At the GGA-PBEsol level, trigonal CaMg2Bi2 (P-3m1, No. 164) (under uniaxial strain of +1.5% in the [0001] direction) (remark: without LO-TO splitting) shows a highest zone-center phonon of 231 cm-1.
According to r²SCAN, trigonal CSi5 (P3m1, No. 156) has an elastic Debye temperature of 694.8 K.
According to MACE-MPA-0 (machine-learned potential), MgGeZn2O4 (P3m1) has a lowest optical phonon at the zone centre (negative if imaginary) of 26.86 cm⁻¹.
At the DFT-LDA level, orthorhombic SrBi2 (Cmcm, No. 63) shows a calculated band gap of 0.00 eV.
According to GGA-PBEsol, rhombohedral InGaAl2O6 (R3, No. 146) (under uniaxial strain of +2.4% in the [0001] direction) has a lattice constant a of 4.999 Å, a lattice constant c of 13.66 Å, a density of 5.637 g/cm³, a mean distance to the nearest neighbour of 1.916 Å, a shortest distance from In to its first shell of neighbours of 2.079 Å and a longest distance from In to its first shell of neighbours of 2.285 Å.
At the rev-vdW-DF2 level, rhombohedral ordered Al0.5In1.5O3 (R3, No. 146) shows a volume of 11.7 Å³/atom.
At the r2SCAN+D3(BJ) level, InAl2GaAs3Sb (P1) (P1 order with 58% unlike pairs) (remark: doubtful: it includes the strain energy of another functional's geometry) shows a formation energy of -0.40 eV/atom.
According to PBE0@PBE, monoclinic NaSbBr2Cl2 (Pm, No. 6) (+3% biaxial strain parallel to (100), zero out-of-plane strain) has a calculated band gap of 3.13 eV.
According to GGA-PBEsol, tetragonal perovskite SrZrO3 has a volume of 13.7 Å³/atom. Measurements on SrZrO3 (Pnma) find a volume of 13.79 Å³/atom (diffraction).
According to DFT-LDA, gamma-Fe2SiO4 (Fd-3m, No. 227) (remark: doubtful: it includes the strain energy of another functional's geometry) has a formation energy of -1.97 eV/atom. Experimentally, it has a formation enthalpy of -1471.5 kJ/mol (γ, spinel, 298 K, evaluated from phase equilibrium and calorimetric data).
According to GGA-PBEsol, trigonal MnFePtNi9 (P3m1, No. 156) has a magnetic moment of 1.02 μB/atom.
According to GGA-PBE, tetragonal GaAl2As3 (I-4m2, No. 119) (under biaxial strain of +2% in the (001) plane) has a volume of 24.1 Å³/atom.
According to PET-OMat-S (machine-learned potential), orthorhombic Au4In7Bi (Amm2, No. 38) (under biaxial strain of +0.8% in the (100) plane) has an energy relative to the unstrained cell of 0.568 meV/atom and a mean in-plane stress, positive in tension of 0.442 GPa.
At the HSE03 level, an isolated sheet of Ge2PBr (biaxially strained in plane by -1%) shows a calculated smallest direct gap of 1.632 eV.
According to GGA-PBE, orthorhombic LaVO3 (Pnma, No. 62) (AFM stacking of FM (001) layers) has a density of states within about 0.4 eV of the Fermi level of 0.469 states/eV per atom, a largest spin moment on one atom of 1.590 μB and an energy relative to the ferromagnetic start of -23.79 meV per V atom. As measured, LaVO3 (distorted perovskite, Pnma) has an ordered moment of 1.3 μB (for V, neutron scattering).
According to GGA-PBEsol, Ga8SnGeO16 (P-1) (-2% biaxial strain in the (010) plane) has an energy relative to the unstrained cell of 8.176 meV/atom and a mean in-plane stress, positive in tension of -5.732 GPa.
At the GGA-PBEsol level, monoclinic In2HfWO7 (Cm, No. 8) shows a density of 6.832 g/cm³, a mean distance to the nearest neighbour of 1.957 Å, a lattice constant a of 6.633 Å, a lattice constant b of 9.425 Å, a lattice constant c of 5.568 Å and a β of the conventional cell of 100.6 °.
At the GGA-PBEsol level, monoclinic Ru3IrO8 (C2/m, No. 12) (under biaxial strain of -1.5% in the (001) plane) shows a volume of 10.3 Å³/atom.
At the PBE+D3(BJ) level, monoclinic ZnSnO3 (C2/m, No. 12) (remark: doubtful) shows a hole mass (harmonic mean over directions) of 2.265 m_e.
At the GGA-PBEsol level, rhombohedral YAlSe3 (R-3c, No. 167) shows a volume of 22.3 Å³/atom.
According to GGA-PBEsol, orthorhombic Y2AlSi2 (Immm, No. 71) (+1.5% biaxial strain parallel to (001), zero out-of-plane strain) has a density of states within about 0.2 eV of the Fermi level of 0.486 states/eV per atom, an energy relative to the unstrained cell of 5.728 meV/atom and a mean in-plane stress, positive in tension of 3.045 GPa.
According to GGA-PBE, hexagonal CaNiAl9 (P63/mmc, No. 194) has a formation energy of -0.24 eV/atom.
At the r²SCAN level, trigonal CaTiMoO6 (P312, No. 149) shows an electron effective mass of 2.49 m_e.
According to PBE0@PBE, tetragonal KNaTa2O6 (P4/mmm, No. 123) (under biaxial strain of +1.2% in the (110) plane) has a calculated band gap of 4.55 eV.
According to PBE+D3(BJ), CdI2-type MgI2 (P-3m1, No. 164) (under biaxial strain of -2% in the (0001) plane) has a hole mass (harmonic mean over directions) of 0.668 m_e, an energy relative to the unstrained cell of 5.363 meV/atom and a mean in-plane stress, positive in tension of -1.308 GPa.
At the HSE level, tetragonal KLaBiTaO6 (P4mm, No. 99) shows a calculated smallest direct gap of 2.939 eV.
According to DFT-LDA, hexagonal MoN (P63/mmc, No. 194) (under uniaxial strain of +1.6% in the [0001] direction) has a volume of 9.8 Å³/atom. In experiments on unstrained MoN (P63mc), the volume is 10.01 Å³/atom (diffraction).
At the r2SCAN+rVV10 level, trigonal In5SbSe2Te7 (P3m1, No. 156) (fixed Bi5SbSe2Te7 cell) shows a density of states within about 0.4 eV of the Fermi level of 0.319 states/eV per atom.
According to GGA-PBEsol, rhombohedral ordered Sn0.5Ge0.5Se (R-3m, No. 166) (under biaxial strain of +1% in the (0001) plane) has a lattice constant a of 4.098 Å, a lattice constant c of 19.79 Å, a density of 6.045 g/cm³, a mean distance to the nearest neighbour of 2.852 Å, a shortest distance from Sn to its first shell of neighbours of 2.954 Å and a longest distance from Sn to its first shell of neighbours of 2.954 Å.
According to MACE-MPA-0 (machine-learned potential), orthorhombic ordered CdS0.5Se0.5 (Pmc21, No. 26) has an energy relative to the Cm order of -3.544 meV/atom.
According to GGA-PBEsol, hexagonal PtS (P63/mmc, No. 194) has a density of states within about 0.2 eV of the Fermi level of 0.550 states/eV per atom.
At the PET-OMat-S (machine-learned potential) level, rhombohedral Co3PtGeSi3 (R3, No. 146) shows a bulk modulus of 192 GPa.